Compound & Symmetry & Case & Method & Remark & Result & experimental value \\
\hline
BaSrHf2O6 & Pmm2 & - & GGA-PBE & - & lattice constant a 4.178 Å; lattice constant b 8.356 Å; lattice constant c 4.178 Å; density 7.717 g/cm³; mean distance to the nearest neighbour 2.248 Å & - \\
SnGe₃Si₂N₈ & Pm, monoclinic & -0.8% biaxial strain in the (001) plane & CHGNet 0.3.0 (machine-learned potential) & - & volume 12.7 Å³/atom & - \\
Be₃CdF₈ & C2/m, monoclinic & - & GLLB-SC & doubtful & hole mass (harmonic mean over directions) 3.703 m_e & - \\
TiSi & Cmmm & -1.5% biaxial strain in the (001) plane & PET-OMAD-S (machine-learned potential) & - & energy relative to the unstrained cell 5.011 meV/atom; mean in-plane stress, positive in tension -3.827 GPa & - \\
TaZrYLu & Pmm2, orthorhombic & -2.25% biaxial strain in the (001) plane & r²SCAN & - & density of states within about 0.2 eV of the Fermi level 1.086 states/eV per atom; mean Fermi velocity 2.552 10⁵ m/s; energy relative to the unstrained cell 11.61 meV/atom; mean in-plane stress, positive in tension -3.085 GPa & - \\
D022 Pt₃V & - & - & GGA-PBEsol & - & density 18.33 g/cm³; mean distance to the nearest neighbour 2.716 Å; lattice constant a 3.841 Å; lattice constant c 7.813 Å; mean distance from the Pt site to its 12 nearest neighbours 2.731 Å & a = 3.839 Å (X-ray powder diffraction) \\
cadmium fluoride (CdF₂) & P4₂/mnm, tetragonal & at 2.5 GPa & HSE06@PBE & - & calculated band gap 4.82 eV & CdF2 (Fm-3m) at ambient pressure: band gap 7.8 eV (an indirect gap, at an unstated temperature) \\
Co3Pt2Pd2 & I4/mmm & - & PET-OMat-S (machine-learned potential) & - & volume 13.6 Å³/atom & - \\
zinc metastannate (ZnSnO₃) & R3c, rhombohedral & +0.75% uniaxial strain along [0001] & GGA-PBE & doubtful & hole mass (harmonic mean over directions) 2.264 m_e & - \\
ZrSnSe4 & - & sheet & MS2 & - & density of states within about 0.2 eV of the Fermi level 0.161 states/eV per atom & - \\
NbZrCaBaO₆ & F4̄3m, cubic & - & GGA-PBEsol & - & formation energy -3.07 eV/atom & - \\
Pb₂ZrHfBa₄O₁₂ & Cmmm, orthorhombic & on the lattice of Ba4HfZrTi2O12 & GGA-PBE & - & mean distance to the nearest neighbour 2.219 Å; mean distance from the Pb site to its 5 nearest neighbours 2.080 Å & - \\
IrRu₅ & R32, rhombohedral & -1% uniaxial strain along [11-20] & vdW-DF-C09 & - & calculated band gap 0.00 eV & - \\
Ti₃ZrSi₂Ge₂ & Pm, monoclinic & +1.6% biaxial strain in the (010) plane, other dimensions held & GGA-PBE & - & density of states within about 0.2 eV of the Fermi level 0.465 states/eV per atom; energy relative to the unstrained cell 7.589 meV/atom; mean in-plane stress, positive in tension 4.579 GPa & - \\
cubic double perovskite Sr2MnMoO6 & Fm-3m & - & GGA-PBEsol & doubtful: differences from other cells or methods may come from unequal k-meshes, smearings or other settings & largest spin moment on one atom 1.692 μB & Sr2MnMoO6 (P21/c): ordered moment 4.17 μB (for Mn, 1.8 K, neutron powder diffraction) \\
wurtzite cadmium sulfide & - & +2.4% biaxial strain in the (11-20) plane & rSCAN & - & hole mass (harmonic mean over directions) 0.379 m_e & unstrained CdS (wurtzite, P63mc): hole mass 0.8 m_e \\